Simulation summary

Formula & Symmetry & Theory & Remark & Result & experimental value \\
\hline
ZnAl₂Se₂S₂ & C2, No. 5 & Boltzmann equation in r2SCAN+rVV10 & - & relative coherence contribution to the lattice thermal conductivity at room temperature (BTE, r2SCAN) 0.00 %; lattice thermal conductivity anisotropy ratio κ_max/κ_min at room temperature (BTE, r2SCAN) 1.25; lowest directional κ_L at room temperature (r2SCAN, phonon BTE) 9.64 W/(m·K); mean phonon Γ/ω at room temperature (r2SCAN BTE) 0.80 %; r2SCAN BTE lattice thermal conductivity at room temperature, averaged over x, y and z 10.83 W/(m·K) & - \\
RbGeIO6 & P312 & Boltzmann equation in r2SCAN & - & relative coherence contribution to the lattice thermal conductivity at room temperature (BTE, r2SCAN) 2.02 %; lattice thermal conductivity anisotropy ratio κ_max/κ_min at room temperature (BTE, r2SCAN) 6.10; lowest directional κ_L at room temperature (r2SCAN, phonon BTE) 1.41 W/(m·K); mean phonon Γ/ω at room temperature (r2SCAN BTE) 1.26 %; average κ_L (r2SCAN, 300 K) 6.2 W/(m·K) & - \\
PbSb2Te4 & R-3m & Boltzmann equation in r2SCAN+rVV10 & - & relative coherence contribution to the lattice thermal conductivity at room temperature (BTE, r2SCAN) 18.00 %; lattice thermal conductivity anisotropy ratio κ_max/κ_min at room temperature (BTE, r2SCAN) 2.33; κ_lat along the lowest-conductivity axis (T = 300 K, r2SCAN+rVV10) 0.56 W/(m·K); average frequency-normalised phonon broadening at room temperature from r2SCAN including dispersion interactions 3.9 %; r2SCAN BTE lattice thermal conductivity at room temperature, averaged over x, y and z 1.06 W/(m·K) & - \\
BaCu₂SnSe₄ & Ama2, No. 40 & Boltzmann equation in r2SCAN & - & relative coherence contribution to the lattice thermal conductivity at room temperature (BTE, r2SCAN) 13.14 %; lattice thermal conductivity anisotropy ratio κ_max/κ_min at room temperature (BTE, r2SCAN) 1.41; lowest directional κ_L at room temperature (r2SCAN, phonon BTE) 0.96 W/(m·K); mean phonon Γ/ω at room temperature (r2SCAN BTE) 4.93 %; average κ_L (r2SCAN, 300 K) 1.17 W/(m·K) & - \\
BaGa2B2O7 & Cmcm & Boltzmann equation in r2SCAN & - & relative coherence contribution to the lattice thermal conductivity at room temperature (BTE, r2SCAN) 7.55 %; lattice thermal conductivity anisotropy ratio κ_max/κ_min at room temperature (BTE, r2SCAN) 1.44; lattice thermal conductivity along the least conductive direction at room temperature (r2SCAN) 3.32 W/(m·K); mean phonon Γ/ω at room temperature (r2SCAN BTE) 2.43 %; r2SCAN BTE lattice thermal conductivity at room temperature, averaged over x, y and z 4.11 W/(m·K) & - \\
Ca6HfS8 & Fm-3m & Boltzmann equation in r2SCAN & - & relative coherence contribution to the lattice thermal conductivity at room temperature (BTE, r2SCAN) 6.39 %; lattice thermal conductivity anisotropy ratio κ_max/κ_min at room temperature (BTE, r2SCAN) 1.00; lowest directional κ_L at room temperature (r2SCAN, phonon BTE) 5.45 W/(m·K); mean phonon Γ/ω at room temperature (r2SCAN BTE) 0.97 %; average κ_L (r2SCAN, 300 K) 5.4 W/(m·K) & - \\
La6WO12 & R-3 & Boltzmann equation in r2SCAN & - & relative coherence contribution to the lattice thermal conductivity at room temperature (BTE, r2SCAN) 12.00 %; lattice thermal conductivity anisotropy ratio κ_max/κ_min at room temperature (BTE, r2SCAN) 1.23; lowest directional κ_L at room temperature (r2SCAN, phonon BTE) 3.25 W/(m·K); mean phonon Γ/ω at room temperature (r2SCAN BTE) 2.80 %; average κ_L (r2SCAN, 300 K) 3.5 W/(m·K) & - \\
BaAs & P6̄2m, No. 189 & Boltzmann equation in r2SCAN & - & relative coherence contribution to the lattice thermal conductivity at room temperature (BTE, r2SCAN) 5.76 %; lattice thermal conductivity anisotropy ratio κ_max/κ_min at room temperature (BTE, r2SCAN) 1.06; lowest directional κ_L at room temperature (r2SCAN, phonon BTE) 2.10 W/(m·K); mean phonon Γ/ω at room temperature (r2SCAN BTE) 1.71 %; average κ_L (r2SCAN, 300 K) 2.19 W/(m·K) & - \\
Mg2GaSbN4 & Pmn21 & Boltzmann equation in r2SCAN & - & relative coherence contribution to the lattice thermal conductivity at room temperature (BTE, r2SCAN) 0.32 %; lattice thermal conductivity anisotropy ratio κ_max/κ_min at room temperature (BTE, r2SCAN) 1.58; lowest directional κ_L at room temperature (r2SCAN, phonon BTE) 48.28 W/(m·K); mean phonon Γ/ω at room temperature (r2SCAN BTE) 0.43 %; average κ_L (r2SCAN, 300 K) 62.2 W/(m·K) & - \\
Ba₂InO₃I & P4/nmm, No. 129 & Boltzmann equation in r2SCAN+rVV10 & - & relative coherence contribution to the lattice thermal conductivity at room temperature (BTE, r2SCAN) 12.45 %; mean phonon Γ/ω at room temperature (r2SCAN BTE) 5.04 %; r2SCAN BTE lattice thermal conductivity at room temperature, averaged over x, y and z 1.81 W/(m·K) & - \\
PrAsTe & Pnma, No. 62 & Boltzmann equation in r2SCAN & - & relative coherence contribution to the lattice thermal conductivity at room temperature (BTE, r2SCAN) 2.53 %; lattice thermal conductivity anisotropy ratio κ_max/κ_min at room temperature (BTE, r2SCAN) 1.91; lowest directional κ_L at room temperature (r2SCAN, phonon BTE) 3.33 W/(m·K); mean relative phonon linewidth at room temperature (r2SCAN) 0.9 %; average κ_L (r2SCAN, 300 K) 4.68 W/(m·K) & - \\
CrNbO₄ & C2/m, No. 12 & Boltzmann equation in r2SCAN & - & relative coherence contribution to the lattice thermal conductivity at room temperature (BTE, r2SCAN) 1.51 %; mean phonon Γ/ω at room temperature (r2SCAN BTE) 0.96 % & - \\
CuZn₂AlTe₄ & I4̄2m, No. 121 & Boltzmann equation in r2SCAN & - & relative coherence contribution to the lattice thermal conductivity at room temperature (BTE, r2SCAN) 0.90 %; lattice thermal conductivity anisotropy ratio κ_max/κ_min at room temperature (BTE, r2SCAN) 1.01; lowest directional κ_L at room temperature (r2SCAN, phonon BTE) 11.22 W/(m·K); mean phonon Γ/ω at room temperature (r2SCAN BTE) 1.04 %; r2SCAN BTE lattice thermal conductivity at room temperature, averaged over x, y and z 11.26 W/(m·K) & - \\
Hf₆PtC₄ & Cmcm, No. 63 & Boltzmann equation in r2SCAN+rVV10 & - & relative coherence contribution to the lattice thermal conductivity at room temperature (BTE, r2SCAN) 1.08 %; mean phonon Γ/ω at room temperature (r2SCAN BTE) 0.37 % & - \\
BaSr2O3 & P-3m1 & Boltzmann equation in r2SCAN & - & relative coherence contribution to the lattice thermal conductivity at room temperature (BTE, r2SCAN) 6.23 %; lattice thermal conductivity anisotropy ratio κ_max/κ_min at room temperature (BTE, r2SCAN) 1.02; lowest directional κ_L at room temperature (r2SCAN, phonon BTE) 4.15 W/(m·K); mean relative phonon linewidth at room temperature (r2SCAN) 3.8 %; average κ_L (r2SCAN, 300 K) 4.21 W/(m·K) & - \\
Na₄Sr₂MgSi₂N₆ & C2/m, No. 12 & Boltzmann equation in r2SCAN & - & relative coherence contribution to the lattice thermal conductivity at room temperature (BTE, r2SCAN) 10.00 %; lattice thermal conductivity anisotropy ratio κ_max/κ_min at room temperature (BTE, r2SCAN) 2.29; lowest directional κ_L at room temperature (r2SCAN, phonon BTE) 3.06 W/(m·K); mean relative phonon linewidth at room temperature (r2SCAN) 3.0 %; average κ_L (r2SCAN, 300 K) 4.58 W/(m·K) & - \\
TeSe & P1, No. 1 & Boltzmann equation in r2SCAN+rVV10 & - & relative coherence contribution to the lattice thermal conductivity at room temperature (BTE, r2SCAN) 4.50 %; lattice thermal conductivity anisotropy ratio κ_max/κ_min at room temperature (BTE, r2SCAN) 2.73; lowest directional κ_L at room temperature (r2SCAN, phonon BTE) 0.93 W/(m·K); mean phonon Γ/ω at room temperature (r2SCAN BTE) 2.43 %; r2SCAN BTE lattice thermal conductivity at room temperature, averaged over x, y and z 1.59 W/(m·K) & - \\
HfSnS₃ & Pnma, No. 62 & Boltzmann equation in r2SCAN+rVV10 & - & relative coherence contribution to the lattice thermal conductivity at room temperature (BTE, r2SCAN) 6.00 %; lattice thermal conductivity anisotropy ratio κ_max/κ_min at room temperature (BTE, r2SCAN) 6.28; lowest directional κ_L at room temperature (r2SCAN, phonon BTE) 0.73 W/(m·K); mean phonon Γ/ω at room temperature (r2SCAN BTE) 2.70 %; r2SCAN BTE lattice thermal conductivity at room temperature, averaged over x, y and z 2.09 W/(m·K) & - \\
Ba₂CdTe₃ & Pnma, No. 62 & Boltzmann equation in r2SCAN+rVV10 & - & relative coherence contribution to the lattice thermal conductivity at room temperature (BTE, r2SCAN) 14.00 %; lattice thermal conductivity anisotropy ratio κ_max/κ_min at room temperature (BTE, r2SCAN) 1.70; lowest directional κ_L at room temperature (r2SCAN, phonon BTE) 0.80 W/(m·K); mean phonon Γ/ω at room temperature (r2SCAN BTE) 2.10 %; mean phonon thermal conductivity κ_ph at room temperature calculated using r2SCAN with van der Waals corrections 1.04 W/(m·K) & - \\
Tl₂Te₃O₇ & P1̄, No. 2 & Boltzmann equation in r2SCAN+rVV10 & relaxed again to a volume 11% smaller than its try's & relative coherence contribution to the lattice thermal conductivity at room temperature (BTE, r2SCAN) 39.58 %; mean phonon Γ/ω at room temperature (r2SCAN BTE) 4.78 % & - \\
ordered W₀.₇₅Mo₀.₂₅Se₂ & P6̄m2, No. 187 & Boltzmann equation in r2SCAN+rVV10 & - & relative coherence contribution to the lattice thermal conductivity at room temperature (BTE, r2SCAN) 0.16 %; lattice thermal conductivity anisotropy ratio κ_max/κ_min at room temperature (BTE, r2SCAN) 38.45; lowest directional κ_L at room temperature (r2SCAN, phonon BTE) 1.40 W/(m·K); mean phonon Γ/ω at room temperature (r2SCAN BTE) 0.23 %; mean phonon thermal conductivity κ_ph at room temperature calculated using r2SCAN with van der Waals corrections 36.42 W/(m·K) & - \\
Ca₂CdAs₂ & Cmc2₁, No. 36 & Boltzmann equation in r2SCAN & - & relative coherence contribution to the lattice thermal conductivity at room temperature (BTE, r2SCAN) 8.00 %; lattice thermal conductivity anisotropy ratio κ_max/κ_min at room temperature (BTE, r2SCAN) 1.65; lowest directional κ_L at room temperature (r2SCAN, phonon BTE) 1.51 W/(m·K); mean phonon Γ/ω at room temperature (r2SCAN BTE) 2.20 %; r2SCAN BTE lattice thermal conductivity at room temperature, averaged over x, y and z 1.91 W/(m·K); isotropically averaged lattice contribution to the thermal conductivity for a crystallite size of 20 nm at room temperature (DFT, r2SCAN) 0.9 W/(m·K) & - \\
chalcopyrite AgGaSe₂ & - & Boltzmann equation in r2SCAN+rVV10 & - & relative coherence contribution to the lattice thermal conductivity at room temperature (BTE, r2SCAN) 19.73 %; lattice thermal conductivity anisotropy ratio κ_max/κ_min at room temperature (BTE, r2SCAN) 1.15; lowest directional κ_L at room temperature (r2SCAN, phonon BTE) 0.62 W/(m·K); mean phonon Γ/ω at room temperature (r2SCAN BTE) 5.53 %; r2SCAN BTE lattice thermal conductivity at room temperature, averaged over x, y and z 0.68 W/(m·K); average κ_lat (r2SCAN+vdW, 300 K, grain size 20 nm) 0.531 W/(m·K) & thermal conductivity = 1 W/(m K) (295 K) \\
rhombohedral Al₄C₃ & R3̄m, No. 166 & Boltzmann equation in r2SCAN+rVV10 & - & relative coherence contribution to the lattice thermal conductivity at room temperature (BTE, r2SCAN) 1.16 %; lattice thermal conductivity anisotropy ratio κ_max/κ_min at room temperature (BTE, r2SCAN) 1.02; lowest directional κ_L at room temperature (r2SCAN, phonon BTE) 28.79 W/(m·K); mean phonon Γ/ω at room temperature (r2SCAN BTE) 1.17 %; r2SCAN BTE lattice thermal conductivity at room temperature, averaged over x, y and z 29.26 W/(m·K) & - \\